Compound, Symmetry, Case, Functional, Remark, Result, experiment
CsK2NiF5, P4/mbm, -, PBE+U, -, average volume per atom 19 Å³ per atom, -
hexagonal ScI3O9, "P63, No. 173", -, DFT-PBEsol, -, ΔE_f -1.1 eV/atom, -
cubic Na3SbSe4, I-43m, +2% biaxial strain in the (001) plane, MACE-MPA-0 (machine-learned potential), -, ΔE vs. the undeformed cell 2.456 meV/atom; mean biaxial stress (tension positive) 0.706 GPa, -
high-temperature hexagonal CsCuCl3, P63/mmc, at 1 GPa, DFT-PBE, -, magnetic moment per atom 0.2 μ_B/atom, -
trigonal ScAlN2, "P3m1, No. 156", "[11-20] axis strained by +3.6%, remaining dimensions unchanged", vdW-DF2, -, ΔE vs. the undeformed cell 11.88 meV/atom; axial stress under uniaxial loading (tensile positive) 7.737 GPa, -
monoclinic Pb2ZrGeN4, "Cm, No. 8", "-3% equibiaxial strain in (100), other strain components zero", DFT-PBEsol, -, calculated VBM–CBM gap 1.5 eV, -
orthorhombic Hf2ZrSiO8, "C222, No. 21", same cell size and shape as Hf2ZrTiO8, DFT (r2SCAN), -, electron band mass 0.96 m_e, -
MgS, P63mc, -, MACE-MPA-0+D3(BJ) (machine-learned potential), -, average volume per atom 22 Å³ per atom, MgS (Fm-3m): volume = 17.61 Å³/atom (diffraction)
D03 Mg3La, -, -, WC, -, average volume per atom 26 Å³ per atom, volume = 26.29 Å³/atom (diffraction)
trigonal InAl2P2As, "P3m1, No. 156", -, TPSS, -, ΔE_f -0.4 eV/atom, -
tetragonal LaLuAl2O6, "P4/mmm, No. 123", -, RPBE, doubtful, reciprocal of the direction-averaged inverse hole effective mass 0.899 m_e, -
trigonal Cu2MgHfSe4, "P-3m1, No. 164", -, revPBE, doubtful: it includes the strain energy of another functional's geometry, ΔE_f -0.5 eV/atom, -
rhombohedral Ag3Au3Sn2, "R3m, No. 160", -, PW91, -, average volume per atom 20 Å³ per atom, -
orthorhombic VSi4C5, "Imm2, No. 44", -, DFT-PBE, -, magnetic moment per atom 0.1 μ_B/atom, -
rhombohedral SnCdSe2, "R3m, No. 160", -, DFT-PBEsol, -, crystallographic density D_x 5.018 g/cm^3; mean nearest-neighbor separation 2.693 Å; lattice parameter a 4.263 Å; cell parameter along the c axis 24.54 Å; average nearest-neighbor distance at the 4-coordinate Sn site 2.918 Å, -
orthorhombic WNbO4, "Cmmm, No. 65", +3% (001) biaxial strain, PET-MAD-S 1.6 (machine-learned potential), -, softest optical mode frequency at q = 0 (negative if unstable) 156.8 cm⁻¹, -
MgSnN2, P3m1, -, LAK, -, average volume per atom 14 Å³ per atom, -
cubic SrCaFeNbO6, "F-43m, No. 216", external pressure of 20 GPa, PET-OMat-S (machine-learned potential), -, average volume per atom 11 Å³ per atom, -
monoclinic Zn3CdS2SeTe, "Cm, No. 8", "+1.5% equibiaxial strain in (001), other strain components zero", r²SCAN+D4, -, calculated VBM–CBM gap 0.9 eV, -
monoclinic Cu3In2AlO6, "C2/m, No. 12", +3% (010) biaxial strain, DFT-PBE, -, electron band mass 0.48 m_e, -
orthorhombic Cu4GeSiSb4, "Amm2, No. 38", -, DFT-PBEsol, -, DOS near E_F (about ±0.2 eV) 0.452 states/eV per atom, -
CsCl-type CoSi, Pm-3m, -, DFT (LDA), -, magnetic moment per atom 0.1 μ_B/atom, -
CsCl-type RuAl, -, -3% (001) biaxial strain, DFT (r2SCAN), -, average volume per atom 13 Å³ per atom, unstrained RuAl (Pm-3m): volume = 13.39 Å³/atom (diffraction)
tetragonal Re3Ir, "I4/mmm, No. 139", +1% (001) biaxial strain, DFT (r2SCAN), -, lattice parameter a 3.914 Å; cell parameter along the c axis 7.684 Å; crystallographic density D_x 21.18 g/cm^3; mean nearest-neighbor separation 2.742 Å; minimum first-shell distance around Ir 2.742 Å; distance from iridium to the furthest atom in its first coordination sphere 2.767 Å, -